Calculated properties

Q: What does r2SCAN+rVV10 give for Ni6 Pd3 Pt1 (Pm) (18% unlike-species pairs, Pm ordering) (remark: doubtful: it includes the strain energy of another functional's geometry)?
A: The ΔE relative to the Pm ordered structure (54% unlike pairs) is -15.11 meV atom⁻¹.

Task: estimate the r²SCAN result for SnGe2Si2 (Imm2).
Answer: distance from Si to its farthest first-shell neighbor 2.566 Å

Q: What does RPA@r2SCAN give for RuPtGe2Si2 (R-3m)?
A: The ΔEf is -0.17 eV/atom.

Q: What does r²SCAN give for Au1 In4 La12 Pd1 (P-62m) ((0001) plane strained biaxially by -0.75%)?
A: The DOS within ~0.4 eV of EF is 1.172 states/eV per atom, the energy relative to the unstrained structure is 0.537 meV atom⁻¹ and the avg. in-plane stress (+ = tension) is -0.417 GPa.

Q: What does rev-vdW-DF2 give for Bi1 Li1 O2 (P2_1/m)?
A: The electron effective mass is 0.70 m₀.

Q: What does optB88-vdW give for Ag1 Au1 Cl4 (C2/m) (under uniaxial strain of +3% in the [001] direction)?
A: The calculated energy gap is 0.67 eV.

Task: estimate the GGA-PBEsol result for Fe2 I2 O4 Sr3 (I4/mmm).
Answer: bulk elastic modulus 30 GPa

Q: What does PBEsol+SOC give for Au2 U1 (Cmmm)?
A: The net spin moment is 0.00 Bohr magnetons per atom.

Q: What does HSEsol give for ordered YSc0.5In0.5N2 (Pmm2)?
A: The calculated energy gap is 1.77 eV.

Task: estimate the vdW-DF2 result for Fe4 Ga1 Sc5 (P4/mmm).
Answer: net spin moment 0.21 Bohr magnetons per atom

Task: estimate the PBEsol+DMFT result for Ba1 Fe1 P2 Pt1 (F222) (-4.5% strain along the [110] axis, no transverse cell relaxation).
Answer: maximum long-time d-shell magnetic moment in the paramagnetic phase 0.679 μ_B, highest instantaneous on-site magnetic moment of the d electrons 1.839 μ_B and quasi-particle mass in units of the bare band mass 1.557

Task: estimate the GGA-PBEsol result for Br2 Cl4 Na2 Te1 (I4/mmm).
Answer: average volume per atom 28.5 Å³/atom

Q: What does r²SCAN give for Au1 La1 Si1 Zn2 (Imm2) (under uniaxial strain of +1.2% in the [100] direction)?
A: The distance from Au to its farthest first-shell neighbor is 2.618 Å and the average transverse strain is -0.352 %.

Q: What does r²SCAN give for F9 Ni2 Rb3 (P6_3/mmc)?
A: The maximum local spin moment is 1.010 μ_B.

Task: estimate the r2SCAN+rVV10 result for Cu1 Ir6 Ti5 (Immm) (at the lattice parameters of Ti5Co6Cu).
Answer: calculated energy gap 0.00 eV

Task: estimate the MACE-MPA-0 (machine-learned potential) result for Ca1 Ni4 Sb2 (R-3m).
Answer: softest optical mode frequency at q = 0 (negative if unstable) 16.18 cm-1

Q: What does PET-OMat-S (machine-learned potential) give for Cd1 O3 Si1 (R-3) (at the lattice parameters of ZnSiO3)?
A: The G_VRH is 88.12 GPa, the E_Hill is 241.2 GPa, the elastic stiffness constant C11 is 522.3 GPa, the elastic stiffness constant C12 is 262.2 GPa, the elastic stiffness constant C13 is 230.6 GPa and the elastic stiffness constant C33 is 340.3 GPa.

Task: estimate the BEEF-vdW result for ordered Hg0.5Zn0.5S0.5Se0.5 (P6_3mc).
Answer: average volume per atom 25.9 Å³/atom

Task: estimate the HSE result for Au1 P1 Sr1 (P-6m2).
Answer: DOS within ~0.2 eV of EF 0.085 states/eV per atom

Task: estimate the optB86b-vdW result for Pt2CoAl2 (I4/mmm).
Answer: net spin moment 0.33 Bohr magnetons per atom

Q: What does r²SCAN give for RbReO4 (I41/a) (+2% biaxial strain in the (100) plane)?
A: The softest optical mode frequency at q = 0 (negative if unstable) is 42.49 cm-1, the direction-averaged optical dielectric constant is 2.533 and the long-wavelength refractive index n∞ averaged over polarisation directions is 1.591.

Task: estimate the HSE result for LuTiNO2 (Imma).
Answer: strong-absorption edge at α = 10 × 10⁴ cm⁻¹ 2.588 eV, reflectivity at 589 nm 25.80 %, optical constant n at 589 nm 3.051, k at 589 nm 0.189, optical constant n at 193 nm 2.644 and k at 193 nm 1.129

Q: What does r²SCAN give for AgNiI4 (C2)?
A: The maximum local spin moment is 1.385 μ_B.

Q: What does r2SCAN+rVV10 give for C9H5N (P-1) ((010) plane strained biaxially by +3%)?
A: The average volume per atom is 11.2 Å³/atom.
In experiments on unstrained C9H5N (P-1), the volume is 11.57 Å³/atom (173 K, diffraction).

Task: estimate the PBEsol+D3(BJ) result for PNO2F6 (C2/m).
Answer: calculated energy gap 3.34 eV

Task: estimate the WC result for Bi1 Lu1 Zr1 (P4/nmm).
Answer: ΔEf -0.52 eV/atom

Q: What does r²SCAN give for C2 Ti1 V2 (Immm)?
A: The DOS within ~0.2 eV of EF is 0.379 states/eV per atom.

Task: estimate the rVV10 result for C8H6N2O2Se4 (P-1) (at the lattice parameters of C8H6N2O2S4).
Answer: electron effective mass 0.43 m₀

Task: estimate the HSE result for S4 Se2 Sn2 V1 (C2/m) (at the lattice parameters of TaSn2S4Se2).
Answer: net spin moment 0.11 Bohr magnetons per atom

Task: estimate the CHGNet 0.3.0+D3(BJ) (machine-learned potential) result for Ag1 Ga1 P2 Se6 (P-31c) (under biaxial strain of +1% in the (0001) plane, other dimensions fixed).
Answer: energy relative to the unstrained structure 1.182 meV atom⁻¹ and avg. in-plane stress (+ = tension) 0.663 GPa

Task: estimate the SevenNet-0 (machine-learned potential) result for B2 O6 Pt1 Sr1 (R-3).
Answer: bulk elastic modulus 106 GPa

Q: What does GGA-PBEsol give for Ba1 Sr5 (P4/mmm)?
A: The ΔEf is 0.00 eV/atom.